Simulation summary

| Formula | Space group | Case | Theory | Remark | Result | observed |
|---|---|---|---|---|---|---|
| RuGeSi (001) | P4/nmm | d_slab = 21.5 Å | PBEsol | - | calculated E_g 0.00 eV | - |
| UWB4 | Cmmm | neutral U vacancy, 24-atom cell | HISS | doubtful | total magnetic moment per cell 5.98 μB | - |
| ZnLaC | C2/m | point defect Al_Zn, substitution level 1/8 | r2SCAN | - | density of electronic states g(E) within roughly 0.4 eV on either side of the Fermi level 0.625 states/eV per atom | - |
| ZrSe2 | R-3m | freestanding sheet, 2L | TASK | - | conduction band minimum below the vacuum level 4.89 eV | ZrSe2 (P-3m1): electron affinity 5.02 eV ((001) face, photoemission threshold minus known band gap) |
| MgLa3Al2 | P4/mmm | (110) surface, 5.3 Å film | WC | - | electron work function 1.94 eV | - |
| VPt3SSe7 | Pm | neutral Se vacancy (site 6 of 7), 24-atom cell | r²SCAN+D3(BJ) | - | mean radial displacement of the defect's first coordination shell (positive outward) 0.302 Å; maximum host-atom displacement 0.367 Å | - |
| Pd9MnCa2 | P4/mmm | neutral point defect H_i, supercell size: 24 atoms | PBEsol+DMFT | - | largest local d moment surviving at long times in the paramagnet 4.025 μB; max. d-shell μ_inst 4.102 μB | - |
| CaBaLi2P2 (11-20) | P-3m1 | d_slab = 11.0 Å | r2SCAN | - | surface energy per unit area 0.77 J/m2 | - |